R8 Ge (R-3), +0.8% biaxial strain in the (0001) plane / GGA-PBE / strain energy Es 1.087 meV per atom / mean biaxial stress (tension positive) 0.997 GPa
zinc-blende CdTe (F-43m) / GGA-PBEsol / modulus of rigidity (Hill average) 14.15 GPa / Hill Young's modulus EH 38.09 GPa / second-order elastic constant C11 52.74 GPa / second-order elastic constant C12 35.66 GPa / second-order elastic constant C44 19.84 GPa [experiment: shear modulus = 13.9 GPa (polycrystal), Young's modulus = 35.9 GPa (ceramic, 298 K, hot pressed), C11 = 53.5 GPa (300 K), C12 = 36.8 GPa (cubic, single crystal), C44 = 20 GPa (single crystal)]
Pt2PdIrSi4 (Pm) / GGA-PBEsol / density of states within about 0.2 eV of the Fermi energy 0.238 states/eV per atom
ordered Nb0.5Ta0.5O2 (Cmmm) / GGA-PBE / volume 12 Å^3/atom
AlSb (I-4m2) / PET-OMAD-S (machine-learned potential) (remark: doubtful: the cell is unstable against strain in DFT) / second-order elastic constant C44 24.69 GPa
pyrochlore AgTaO3 (Fd-3m) / r2SCAN+D3(BJ) / volume 14 Å^3/atom [experiment: AgTaO3 (R3c): volume = 12.10 Å³/atom (diffraction)]
ordered In0.5Ga0.5As (P3m1), +1.5% biaxial strain in the (11-20) plane, other dimensions held / GGA-PBEsol (remark: without LO-TO splitting) / highest-frequency Γ mode without LO–TO splitting 238 cm-1
α-cristobalite SiO2 (P41212), +2.4% biaxial strain in the (001) plane / PET-MAD-S 1.6+D3(BJ) (machine-learned potential) / strain energy Es 2.964 meV per atom / mean biaxial stress (tension positive) 1.370 GPa
Co10NiPd (P3m1) / GGA-PBE / density of states within about 0.4 eV of the Fermi energy 0.985 states/eV per atom / spin polarization near EF -62.67 % / largest local spin magnetic moment μ_spin 1.746 Bohr magnetons
Mg3InGaO6 (R3m) / GGA-PBE (remark: doubtful) / hole effective mass (harmonic mean over directions) 2.295 mₑ
Sc2InAlO6 (R3) / GGA-PBE / volume 11 Å^3/atom
ordered Ga0.5Al1.5O3 (R-3) / PBEsol+D3(BJ) (remark: doubtful: it includes the strain energy of another functional's geometry) / enthalpy of formation -2.8 eV/atom
Hf2CN (R-3m), +0.5% biaxial strain in the (0001) plane / GGA-PBEsol / a 3.238 Å / lattice constant c 31.40 Å / mass per unit volume 13.39 g/cm^3 / average nearest-neighbor distance ⟨dNN⟩ 2.259 Å / shortest bond length from C to its first coordination sphere 2.252 Å / maximum first-shell bond length around carbon 2.306 Å
B2NP (R3m) / MS2 / calculated smallest direct gap 1.966 eV
Al3NPAs (P3m1), +2% biaxial strain in the (0001) plane / GGA-PBEsol / strain energy Es 7.651 meV per atom / mean biaxial stress (tension positive) 3.485 GPa
In4N2PSb (Cm), -1% biaxial strain in the (001) plane / PET-OMat-S (machine-learned potential) / volume 23 Å^3/atom
RuIr2 (Amm2), on the lattice of RuCo2 / LDA / density of states within about 0.2 eV of the Fermi energy 0.707 states/eV per atom
PbZnZr2O6 (P4/mmm) / GGA-PBEsol (remark: doubtful: the gap is so narrow that the bands may be inverted) / hole effective mass (harmonic mean over directions) 1.679 mₑ
SnSi3Ge4 (Cc) / GGA-PBEsol (remark: doubtful: it includes the strain energy of another functional's geometry) / energy relative to the Cm ordering with 42% unlike pairs -4.888 meV per atom
InB3N3P (Pmm2) / SCAN (remark: doubtful: it includes the strain energy of another functional's geometry) / enthalpy of formation -0.2 eV/atom
Sn4S5Se3, sheet / PBEsol+D3 (remark: doubtful) / VBM depth below vacuum 6.2 eV
Zn2HfSnO6 (R3) / MACE-MPA-0+D3(BJ) (machine-learned potential) / volume 12 Å^3/atom
WSSe, two-dimensional structure / GGA-PBE / average nearest-neighbor distance ⟨dNN⟩ 2.466 Å / distance between the outermost atomic planes 3.252 Å / a 3.253 Å / mean distance between the tungsten site and the 6 closest atoms 2.485 Å
Ca4ZnO5 (I4/mmm), +1.6% uniaxial strain along [001] / GGA-PBE / average transverse strain -0.389 %